Calculated properties

CdHgZn₆Se₈ (space group No. 156) / r2SCAN / wavenumber of the lowest-lying optical phonon at the Brillouin zone centre (negative if imaginary): 16.18 1/cm / lattice contribution to the thermal conductivity normal to the c axis at room temperature: 3.340 W m⁻¹ K⁻¹
KGaSn (space group No. 194) / PBEsol / single-crystal elastic constant C12: 18.06 GPa / single-crystal elastic constant C13: 5.32 GPa / single-crystal elastic constant C33: 28.46 GPa / single-crystal elastic constant C44: 8.85 GPa / isotropic Poisson ratio (VRH): 0.215 / vL (polycrystal): 3.330 km s⁻¹
Ag₄CuGaAs (space group No. 123) / r2SCAN / cell volume per atom: 17.5 Å³/atom
TaRuPt₄ (space group No. 216) / LDA+SOC / total magnetic moment per atom: 0.03 μB per atom
Cd₃ZnS₃Te (space group No. 156) / HSE06 / calculated E_gap: 0.63 eV
Y₆AlGaSe₄ (space group No. 12), +1% biaxial strain in the (001) plane / PBEsol (remark: without LO-TO splitting) / highest-frequency Γ mode without LO–TO splitting: 295 1/cm
Sc₂AlGaN₄ (space group No. 12) / r2SCAN / cell volume per atom: 10.1 Å³/atom
B2 ruthenium aluminide (space group No. 221), -4.5% uniaxial strain along [111] / PBEsol / calculated E_gap: 0.00 eV [expt.: unstrained RuAl (Pm-3m): band gap 0 eV (metallic, no gap)]
Cd₂Sn₂S₃Se (space group No. 8), on the lattice of Sn2Pb2S3Se / PBEsol / calculated E_gap: 0.48 eV
LaZrBiO₆ (space group No. 149) / PBEsol / wavenumber of the lowest-lying optical phonon at the Brillouin zone centre (negative if imaginary): 74.41 1/cm
Y3CuZn2Al3 (space group P-62m) / SCAN / density of states N(E) averaged over approximately EF ± 0.2 eV: 0.492 states/eV per atom
CuGa₃As₂Te₂ (space group No. 115) / LDA (remark: without LO-TO splitting) / highest-frequency Γ mode without LO–TO splitting: 260 1/cm